Calculated properties

Compound & Symmetry & Theory & ΔH$_{f}$ [eV per atom] & lab value \\
\hline
Ba$_{3}$AlAs$_{3}$ & #64 & r2SCAN+rVV10 & -1.29 & - \\
Sr$_{2}$CoO$_{2}$Br$_{2}$ & #139 & r²SCAN & -2.26 & - \\
Y(OH)$_{2}$Cl & #11 & r2SCAN+rVV10 & -2.36 & - \\
Mn$_{2}$MoCl$_{7}$ & #1 & r2SCAN+rVV10 & -1.49 & - \\
GaAlTe$_{5}$ & #82 & r2SCAN+rVV10 & -0.34 & - \\
KCd4As3 & R-3m & r²SCAN & -0.35 & - \\
PtRuF$_{6}$ & #148 & r²SCAN & -1.58 & - \\
GdURu6C2 & Fm-3m & r²SCAN & -0.21 & - \\
Mn$_{2}$CoAl & #216 & r²SCAN & -0.29 & - \\
SrNb$_{2}$O$_{6}$ & #193 & r²SCAN & -3.09 & - \\
Eu$_{3}$Ga$_{8}$ & #71 & r²SCAN & -0.58 & - \\
TiS$_{2}$ & #72 & r2SCAN+rVV10 & -1.21 & TiS2 (P-3m1): formation enthalpy = -407 kJ/mol (powder, thermochemical tables of Kubaschewski et al.) \\